Computed values

Within DFT (PBE), InAl$_3$As$_4$ (No. 215) is found to have an average volume per atom of 24.9 Å^3/atom.
delafossite silver indium oxide (external pressure of 8 GPa) was studied in SCAN, where its average volume per atom equals 13.9 Å^3/atom. When AgInO2 (R-3m) at ambient pressure is measured, the volume is 14.63 Å³/atom (diffraction).
hexagonal close-packed zirconium was studied in DFT (PBEsol), where its average volume per atom equals 22.5 Å^3/atom. Experiment gives it a volume of 23.28 Å³/atom (diffraction).
Within r2SCAN meta-GGA, D022 vanadium trialuminide (No. 139) (under biaxial strain of +1% in the (001) plane) is found to have an average volume per atom of 14.7 Å^3/atom.